First-principles data

formula  space group  case  observed  functional  remark  result
CdMnSe2  Cm  +1.6% biaxial strain in the (001) plane  -  GGA-PBEsol  doubtful  m$_{h}$* (harmonic average over directions) 0.396 m_0
CaF2-type nickel disilicide  -  +1.5% biaxial strain parallel to (001)  unstrained NiSi2 (Fm-3m): volume = 13.17 Å³/atom (diffraction)  DFT-LDA  -  cell volume per atom 12.9 Å^3/atom
ordered Ga$_{0.875}$Al$_{0.125}$N  Cm  P = 6 GPa  -  GGA-PBEsol  -  cell volume per atom 10.9 Å^3/atom
Nb$_{7}$Ru  Im$\bar{3}$m  ε_[001] = +4.5%, uniaxial  -  HISS  -  computed bandgap energy 0.00 eV
LiPtNiGa  F$\bar{4}$3m  -  -  GGA-PBEsol  -  cell volume per atom 12.5 Å^3/atom
Mo3Al  Fm-3m  on the lattice of Fe3Al  unstrained Mo3Al (Pm-3n): band gap = 0 eV (a metal, no gap)  r²SCAN  -  computed bandgap energy 0.00 eV
TaPtS$_{2}$Te$_{2}$  P2/m  -  -  r2SCAN+D3(BJ)  -  heat of formation -0.53 eV/atom
Xe (xenon)  P6$_{3}$/mmc  -  -  LDA (VWN)  -  conduction-band effective mass 0.44 m_0
SnPTe3  P21/m  on the lattice of SnAsTe3  -  GGA-PBEsol  -  power reflection coefficient at 589 nm 58.80 %; n at 589 nm 3.979; 589 nm extinction coefficient 3.720; n at 193 nm 0.913; 193 nm extinction coefficient 1.978
NiAs-type magnesium telluride  -  uniaxial strain ∥ [1$\bar{1}$00]: +1%, transverse dimensions constant  unstrained MgTe (zincblende, F-43m): band gap = 3.4 eV (direct, low temperature)  HSE  -  computed bandgap energy 1.44 eV
Sr3Ta2O8  R-3m  -  -  r²SCAN  -  unit cell dimension a 5.949 Å; cell parameter along the c axis 20.13 Å; ρ 6.078 g/cc; average nearest-neighbor distance 1.993 Å; shortest O nearest-neighbour distance 1.838 Å; maximum distance from O to its first-shell neighbors 1.859 Å
ordered Mg$_{0.25}$Hg$_{0.5}$Zn$_{0.25}$Te  R3m  R3m configuration, 30% heteroatomic pairs  -  HSE  -  computed bandgap energy 0.79 eV
Nb$_{2}$WAl$_{12}$  Cm  -  -  r²SCAN  -  heat of formation -0.19 eV/atom
MnPt7  I4/mmm  +1.5% uniaxial strain along [110]  -  N12  -  average DOS within approximately ±0.2 eV of the Fermi level 1.164 states/eV per atom; spin polarization near the Fermi level 21.47 %; maximum spin magnetic moment on a single atom 3.569 μ_B
ordered SnHf$_{0.25}$Zr$_{0.75}$S$_{3}$  Pm  -  -  MACE-MPA-0 (machine-learned potential)  -  cell volume per atom 25.0 Å^3/atom
Cd3ZnSe3Te  Pmm2  -  -  r²SCAN  -  arithmetic mean of the Voigt and Reuss shear moduli 17.63 GPa; Young's modulus (Voigt–Reuss–Hill average) 47.48 GPa; isotropic Poisson ratio (VRH) 0.347; longitudinal wave velocity of the polycrystalline aggregate 3.674 km s⁻¹; polycrystalline transverse sound velocity 1.779 km s⁻¹